Experimentally, Nb2O5 (amorphous) has a band gap of 3.4 eV. PBE0 gives Nb2O5 (niobium pentoxide) in C2/m, #12 a calculated VBM–CBM gap of 4.65 eV.
Experiment gives Ni3Fe (Pm-3m) a volume of 11.14 Å³/atom (diffraction). PBEsol gives L12 Ni3Fe in Pm-3m an average volume per atom of 10.7 Å³ per atom.
PBEsol gives ordered Hg0.25Zn0.75S in P-4m2, #115 (+1.2% (001) biaxial strain) a total energy per atom referenced to zero strain of 1.385 meV/atom and an average in-plane stress (tensile positive) of 0.891 GPa.
HSE06@PBE gives ordered Sn0.25Ge0.5Si0.25O2 in Pmm2, #25 a calculated VBM–CBM gap of 3.77 eV.
HSE06@PBE predicts that CuAu-ordered Ga0.5Al0.5As in P-4m2, #115 (-0.5% (001) biaxial strain) has a calculated VBM–CBM gap of 1.61 eV.
PBE gives AgBiO2 in C2/m (remark: doubtful: it includes the strain energy of another functional's geometry) an E − E(P4mm) of -215.4 meV/atom.
PBE predicts that MgScCH in P4/mmm, #123 has a N(E) within ~0.2 eV of E_F of 0.138 states/eV per atom.
PBEsol predicts that KLaRu2O6 in P4/mmm (+1.2% shear strain between [110] and [001]) has a calculated VBM–CBM gap of 0.00 eV.
PET-OMAD-S (machine-learned potential) gives ordered CdSnAs0.5P1.5 in P1, #1 an average volume per atom of 25.7 Å³ per atom.
PBE predicts that SnWO5 in I4mm (at 1.5 GPa) has a calculated VBM–CBM gap of 2.13 eV.
GW (G0W0 from PBE) predicts that Hf2ZrGeO8 in Pmm2 has a calculated minimum direct band gap of 2.079 eV.
PBE predicts that Hf2Zr3O10 in R-3m (-1% uniaxial strain along [0001]) has an a-axis lattice constant of 3.620 Å, a c of 43.73 Å, a volumetric mass density of 7.938 g/cc, an average nearest-neighbor distance of 2.191 Å, a shortest center-to-vertex distance in the Hf coordination polyhedron of 2.172 Å and a maximum distance from Hf to its first-shell neighbors of 2.206 Å.
PBE+D3(BJ) predicts that InTe (indium monotelluride) in P6_3/mmc, #194 (uniaxially strained by -0.75% along [11-20]) (remark: without LO-TO splitting) has a top zone-centre optical mode of 203 cm^-1.
PBE+D3(BJ) gives Ti5AlI2 in I4/mmm (-2% uniaxial strain along [001]) a total energy per atom referenced to zero strain of 1.626 meV/atom and a uniaxial tensile stress (negative in compression) of -1.033 GPa.
r²SCAN predicts that a two-dimensional crystal of ordered Sn0.5Ge0.5SSe (uniaxially strained by -1% along a shortest lattice vector) has an ionisation energy of 6.05 eV.
PBEsol gives ordered In0.75Ga1.25NAs in P3m1, #156 (remark: doubtful: it includes the strain energy of another functional's geometry) a ΔE_f of 0.04 eV atom⁻¹.
r²SCAN predicts that ordered Sn0.25Ge0.25Si0.5O2 in Immm, #71 (uniaxially strained by +2% along [100]) has a maximum distance from Ge to its first-shell neighbors of 1.985 Å and an average strain perpendicular to the loading direction of -0.612 %.
r²SCAN gives Ga4BiAs2Sb in Pmm2 a calculated VBM–CBM gap of 0.00 eV.
PBE predicts that Na2MnZnSb2 in P-4m2 (+3% biaxial strain in the (001) plane, other dimensions held) has an average nearest-neighbor distance of 2.975 Å, a shortest center-to-vertex distance in the Sb coordination polyhedron of 2.800 Å and a maximum distance from Sb to its first-shell neighbors of 2.800 Å.
PET-MAD-S 1.6 (machine-learned potential) gives Ga3AsSb2 in Imm2, #44 (in the unit cell of In3AsSb2) a lowest zone-center optical phonon frequency (negative if imaginary) of 69.80 cm^-1.
PBE+D3(BJ) gives ordered W0.5Mo0.5Te2 in Cm, #8 (under an applied pressure of 1 GPa) (remark: doubtful) an orientationally averaged electronic relative permittivity ε_r,∞ of 18.05 and a polarization-averaged long-wavelength refractive index of 4.249.
PBE gives TiAl2 in Cmmm (-2.4% uniaxial strain along [100]) a maximum distance from Ti to its first-shell neighbors of 2.983 Å and an average strain perpendicular to the loading direction of 0.643 %.
PBE predicts that TiIrO4 in Pmmm (+1% uniaxial strain along [010]) has an average volume per atom of 10.9 Å³ per atom.
PBEsol gives ordered Mg0.5Cd0.25Zn0.25O in P4mm, #99 (uniaxially strained by +0.8% along [110]) an average strain perpendicular to the loading direction of -0.270 %.
Experimentally, GaAs (F-43m) has a formation enthalpy of -17 kcal/mol (298 K). RPBE gives GaAs (gallium arsenide) in P6_3/mmc, #194 a ΔE_f of -0.01 eV atom⁻¹.
PET-MAD-S 1.6 (machine-learned potential) predicts that Ga3Al3N4P2 in Cm (-3.6% biaxial strain in the (001) plane) has an average volume per atom of 12.9 Å³ per atom.
r²SCAN gives Ti2HfC3 in I4/mmm, #139 an average volume per atom of 11.0 Å³ per atom.
PBE gives WHfO5 in I4mm, #107 an electron band mass of 0.43 m_0.
Experimentally, In0.5Ga1.5O3 (alloy, monoclinic beta-Ga2O3 type (dominant), C2/m) has a band gap of 4.55 eV (film). HSE06@PBE gives ordered In0.5Ga1.5O3 in Cm, #8 (-0.5% (010) biaxial strain) a calculated minimum direct band gap of 3.539 eV.
MACE-MPA-0+D3(BJ) (machine-learned potential) gives TaSbO5 in I4mm, #107 a lowest zone-center optical phonon frequency (negative if imaginary) of -158.4 cm^-1.
PBE gives AlGa4TaTi4 in C2/m, #12 (uniaxially strained by +2% along [001]) an average volume per atom of 16.2 Å³ per atom.
Experimentally, Si3N4 (amorphous) has an electron mass of 0.5 m_e (film, approximate value). PBE gives β-silicon nitride in P6_3/m, #176 (under an applied pressure of 3 GPa) an electron band mass of 0.50 m_0.